First-principles data

zeta-Fe2N-type tungsten semicarbide, uniaxial ε_[001] = +2.4%, ε_⊥ = 0 by PBEsol → density of states within about 0.4 eV of the Fermi level 0.485 states/eV per atom, energy relative to the unstrained cell 11.66 meV/atom, uniaxial stress, positive in tension 12.90 GPa
In2GaSb3 (space group P3m1) by RPBE → formation energy -0.17 eV/atom
B1 lanthanum monosulfide by LDA → bulk modulus 97 GPa [lab value: bulk modulus 89 GPa (powder, synchrotron X-ray diffraction in a diamond anvil cell)]
TiTa2IrCo8 (space group Cm, monoclinic), (001) plane strained biaxially by +2%, remaining dimensions unchanged by PET-OMat-S (machine-learned potential) → energy relative to the unstrained cell 14.69 meV/atom, mean in-plane stress, positive in tension 9.412 GPa
ordered InP0.5As0.25Sb0.25 (space group Pmm2, orthorhombic) by SevenNet-l3i5 (machine-learned potential) → volume 29.6 Å³/atom
ordered ZrS1.5Se0.5, two-dimensional (2D) nanosheet by r2SCAN+SOC (remark: doubtful: it includes the strain energy of another functional's geometry) → formation energy -1.75 eV/atom
HgTe5 (space group Pmna, orthorhombic) by PBEsol → formation energy 0.10 eV/atom
alpha-quartz silicon dioxide (space group P3221, trigonal) by r2SCAN (remark: doubtful: it includes the strain energy of another functional's geometry) → energy relative to the Fddd structure -13.28 meV/atom
ordered HgS0.6Se0.4 (space group R3m, rhombohedral) by PET-MAD-S 1.6 (machine-learned potential) → shear modulus (Hill average) 12.97 GPa, Young's modulus (Hill average) 35.84 GPa, elastic constant C11 68.56 GPa, elastic constant C12 44.30 GPa, elastic constant C13 36.55 GPa, elastic constant C33 80.97 GPa
ordered WSe1.75Te0.25 (space group P3m1, trigonal) by PBE+D3(BJ) → volume 20.4 Å³/atom
cubic hafnium dioxide (space group Fm-3m, cubic) by PBE → lattice constant a 5.072 Å, density 10.71 g/cm³, mean distance to the nearest neighbour 2.196 Å, shortest distance from Hf to another atom 2.196 Å [lab value: a = 5.12 Å (fluorite), density 10.3 g/cm³ (fluorite, high-temperature phase)]
AuNiSn2 (space group P3m1) by PET-OMat-S (machine-learned potential) → formation energy -0.22 eV/atom